Computed values

## AlAs3GaIn (space group P3m1)
AM05 results
Debye temperature from elastic wave velocities: 308.3 K

## t-Te, biaxially strained by +2.4% in the (0001) plane, cell otherwise fixed
HSE06+SOC results
remark: doubtful: the step to a band edge, which was taken from another method's bands, may not hold here
computed electronic band gap: 0.28 eV
experiment: unstrained Te (trigonal, P3121): band gap = 0.32 eV (quoted from earlier literature)

## Nb2S5 (space group C2/m)
GGA-PBE results
remark: doubtful: it includes the strain energy of another functional's geometry
E_f: -0.63 eV atom⁻¹

## HgI2, sheet, on the lattice of CdI2
HSE results
ionization potential (IP): 6.98 eV

## AlAu3Ga2S3Se3 (space group Cm)
rVV10 results
E_f: -0.34 eV atom⁻¹

## Al2AsSb (space group P3m1), +1.5% [1-100] uniaxial strain
PET-OMat-S (machine-learned potential) results
remark: without LO-TO splitting
highest phonon wavenumber at q = 0 (without LO–TO splitting): 342 cm^-1

## GeN2Zn (space group R3m), at a pressure of 3 GPa
PET-OMAD-S+D3(BJ) (machine-learned potential) results
minimum optical phonon frequency ω_min at the Γ point (imaginary modes negative): 115.6 cm^-1

## Ag2BaTe4Zr (space group Cmm2), +3% [100] uniaxial strain
GGA-PBE results
maximum first-shell Zr–neighbour separation r_max: 2.781 angstrom
average strain perpendicular to the loading direction: -1.183 %

## O4SnZn3 (space group C2/m)
GGA-PBEsol results
orientationally averaged effective hole mass (harmonic average): 1.103 m_e

## Al2NbNi (space group I-4m2), under +1.5% shear between [110] and [001]
GGA-PBEsol results
mean nearest-neighbour (NN) spacing: 2.665 angstrom
shortest Ni–neighbor distance in the first coordination shell: 2.666 angstrom
maximum first-shell Ni–neighbour separation r_max: 2.786 angstrom

## AgInBi (space group Imm2), +2% uniaxial strain along [010]
WC results
cell volume per atom: 24.5 Å³/atom

## SnTe8TiZr2 (space group P2/m)
MACE-MPA-0 (machine-learned potential) results
remark: without LO-TO splitting
highest phonon wavenumber at q = 0 (without LO–TO splitting): 193 cm^-1

## alpha-Cl2Zn
MACE-MPA-0 (machine-learned potential) results
C44: 6.60 GPa
ν_H: 0.240
polycrystalline longitudinal sound velocity: 2.321 km s⁻¹
aggregate shear-wave velocity V_S: 1.357 km s⁻¹
Debye temperature from elastic wave velocities: 144.7 K

## Cu2GaAlO4 (space group P-3m1)
SevenNet-l3i5+D3(BJ) (machine-learned potential) results
minimum optical phonon frequency ω_min at the Γ point (imaginary modes negative): 57.96 cm^-1

## TiSnSe4 (space group Imma)
PET-MAD-S 1.6 (machine-learned potential) results
cell volume per atom: 24.9 Å³/atom

## CdZnO2 (space group Cm), started as Cm (form 1)
PET-OMat-S (machine-learned potential) results
cell volume per atom: 14.6 Å³/atom

## N2NbTa (space group Amm2), 58% unlike-species pairs, Amm2 ordering
GGA-PBEsol results
cell volume per atom: 10.6 Å³/atom

## Ba3HfO9Ti2 (space group P4/mmm)
GGA-PBEsol results
remark: without LO-TO splitting
highest phonon wavenumber at q = 0 (without LO–TO splitting): 704 cm^-1

## HfN2W (space group P-6m2), -3% [1-100] uniaxial strain
PET-OMat-S (machine-learned potential) results
cell volume per atom: 11.0 Å³/atom

## pyrite-type OsSe2, (001) in-plane biaxial strain of -2.4%
r²SCAN results
computed electronic band gap: 0.00 eV

## ZrO2 (space group Pca21)
PBEsol0 results
computed smallest valence-to-conduction band gap at the same k-point: 6.355 eV
experiment: ZrO2 (monoclinic, P21/c): smallest direct gap = 5.3 eV (electron energy loss spectroscopy)

## MnS (space group R-3m), +3.6% biaxial strain in the (0001) plane, other dimensions held
GGA-PBEsol results
orientationally averaged effective hole mass (harmonic average): 0.268 m_e
maximum local spin moment: 4.040 Bohr magnetons
average in-plane normal stress (+ tensile, − compressive): 6.347 GPa
experiment: unstrained MnS (α, Fm-3m): ordered moment = 5 μB (for Mn, 4.2 K)

## Ba2O6SnZr (space group P4/mmm), -3% [001] uniaxial strain
GGA-PBEsol results
average electron effective mass: 0.32 m_e

## Al3P2As (space group P3m1), -0.5% uniaxial strain along [0001]
SevenNet-l3i5+D3(BJ) (machine-learned potential) results
cell volume per atom: 20.9 Å³/atom

## CsCl (space group Pm-3m), on the lattice of CsBr
GW (G₀W₀@PBE) results
computed smallest valence-to-conduction band gap at the same k-point: 7.191 eV
experiment: unstrained CsCl (Pm-3m): band gap = 8.2 eV

## SSe7SnW3 (space group P3m1), (0001) in-plane biaxial strain of -2.4%
PBE+D3(BJ) results
computed electronic band gap: 0.00 eV

## F6In2Si (space group Fm-3m)
SevenNet-0 (machine-learned potential) results
remark: without LO-TO splitting
highest phonon wavenumber at q = 0 (without LO–TO splitting): 689 cm^-1

## Na2NbO6Ta (space group R-3), -1% [0001] uniaxial strain
GGA-PBE results
remark: doubtful
average electron effective mass: 0.49 m_e

## O9Pb3SnTi2 (space group P4mm)
GGA-PBEsol results
average electron effective mass: 0.78 m_e

## cubic BaZrO3 (space group Pm-3m), +0.8% uniaxial strain along [111]
GGA-PBEsol results
direction-averaged optical dielectric constant: 4.918
experiment: unstrained BaZrO3 (Pm-3m): electronic permittivity = 4

## WSSe, sheet, +0.8% biaxial strain in its plane
r²SCAN results
remark: doubtful
ionization potential (IP): 5.92 eV

## Cr2MoO9 (space group P4/mmm), at 10 GPa
GGA-PBE results
remark: doubtful
DOS within ~0.4 eV of E_F: 0.448 states/eV per atom